Crystal & Space group & Case & Functional & Remark & Result & observed \\
\hline
Cu6B2C3O3 & Pmm2 & - & DFT (LDA) & - & E$_{form}$ 0.1 eV atom⁻¹ & - \\
anatase O$_{2}$Ti & I4$_{1}$/amd & -1.5% biaxial strain in the (001) plane & GFN1-xTB (tight binding) & - & computed bandgap 1.7 eV & unstrained O2Ti (anatase, I41/amd): band gap 3.2 eV (bulk) \\
BiCaNaNbO$_{6}$ & F$\bar{4}$3m & - & DFT-r2SCAN & - & D$_{calc}$ 5.418 g/cm3; mean nearest-neighbour distance 2.177 Å; a-axis lattice constant 8.267 Å; ⟨d⟩ from the Ca site to its 12 NNs 2.925 Å & - \\
GaAl5N4As2 & P3m1 & +1.5% biaxial strain in the (0001) plane & DFT-PBE & - & cell volume per atom 15 Å³/atom & - \\
CsGaO$_{6}$Re$_{2}$ & P4/mmm & +2.25% shear strain between [100] and [001] & MACE-MPA-0 (machine-learned potential) & - & E$_{strained}$ − E$_{unstrained}$ 1.016 meV/atom; shear stress 1.044 GPa & - \\
CdNiPd$_{2}$ & Pmm2 & no spin & DFT-PBE & doubtful & mean density of states in a window of roughly ±0.4 eV centred on E$_{F}$ 0.947 states/eV per atom & - \\
GeSb$_{2}$Se$_{2}$Te$_{2}$ & - & 2D form & DFT-r2SCAN & doubtful & E$_{vac}$ − E$_{VBM}$ 4.4 eV & - \\
FeO$_{6}$Sr$_{2}$Ta & P4/mmm & +1.6% uniaxial strain along [100] & DFT-r2SCAN & - & cell volume per atom 13 Å³/atom & unstrained FeO6Sr2Ta (P21/c): volume 12.57 Å³/atom (diffraction) \\
MnNb & Cmmm & - & DFT-PBE & - & mean density of states in a window of roughly ±0.2 eV centred on E$_{F}$ 1.091 states/eV per atom; mean Fermi speed 4.275 10⁵ m/s; spin polarization near E$_{F}$ 34.95 %; maximum site-projected spin moment 1.118 Bohr magnetons & - \\
Mo$_{2}$NiRu$_{2}$Si$_{4}$ & P3m1 & - & DFT-PBE & - & cell volume per atom 16 Å³/atom & - \\
Li$_{2}$NbO$_{6}$Ta & R$\bar{3}$ & -1.5% uniaxial strain along [11-20] & MACE-MPA-0 (machine-learned potential) & - & E$_{strained}$ − E$_{unstrained}$ 1.718 meV/atom; uniaxial stress (+ tensile, − compressive) -3.319 GPa & - \\
Ge$_{2}$SiSn & P3m1 & +2.4% uniaxial strain along [11-20], other dimensions held & PET-MAD-S 1.6+D3(BJ) (machine-learned potential) & without LO-TO splitting & highest phonon wavenumber at q = 0 (without LO–TO splitting) 380 cm^-1 & - \\
BrIPb & P3m1 & +1.6% biaxial strain in the (0001) plane & DFT (LDA) & without LO-TO splitting & highest phonon wavenumber at q = 0 (without LO–TO splitting) 117 cm^-1 & - \\
Co$_{6}$MoNb & P$\bar{6}$m2 & -3.6% uniaxial strain along [11-20] & PET-OMat-S (machine-learned potential) & - & E$_{strained}$ − E$_{unstrained}$ 16.24 meV/atom; uniaxial stress (+ tensile, − compressive) -12.84 GPa & - \\
chalcopyrite ZnSnP2 & I-42d & - & CHGNet 0.3.0 (machine-learned potential) & - & Hill-averaged shear modulus G$_{H}$ 11.67 GPa; modulus of elasticity (Hill average) 32.93 GPa; C$_{11}$ 75.22 GPa; C$_{12}$ 54.21 GPa; C$_{13}$ 54.78 GPa; C$_{33}$ 73.43 GPa & - \\
PbSn & P4/mmm & - & r²SCAN+rVV10 & - & mean density of states in a window of roughly ±0.2 eV centred on E$_{F}$ 0.559 states/eV per atom; mean Fermi speed 12.50 10⁵ m/s & - \\
BaHfMgO$_{6}$Zr & I$\bar{4}$ & - & mBJ & - & conduction-band effective mass 1.29 m₀ & - \\
CdSiSb2 & P4/mmm & - & DFT-PBEsol & doubtful & mean Fermi speed 9.329 10⁵ m/s & - \\
Cd2AlIn3O8 & R-3m & +2.4% biaxial strain in the (0001) plane & DFT-PBE & - & computed min. direct gap 0.893 eV & - \\
MgO$_{3}$Zn$_{2}$ & P3m1 & +2.25% biaxial strain in the (0001) plane & DFT (LDA) & - & cell volume per atom 12 Å³/atom & - \\
WMoSTe3 & P3m1 & +3.6% shear strain between [11-20] and [0001] & rVV10 & - & E$_{strained}$ − E$_{unstrained}$ 1.476 meV/atom; shear stress 0.518 GPa & - \\
CdZn2O3 & Cm & - & DFT (LDA) & - & cell volume per atom 13 Å³/atom & - \\
Cu$_{2}$O & Pn$\bar{3}$m & +1.5% shear strain between [001] and [110] & DFT-PBE & - & lowest ω$_{opt}$(Γ) (< 0 if imaginary) 69.03 cm^-1 & - \\
Ba$_{2}$F$_{6}$MnO & Cc & - & PBE+U & - & cell volume per atom 15 Å³/atom & - \\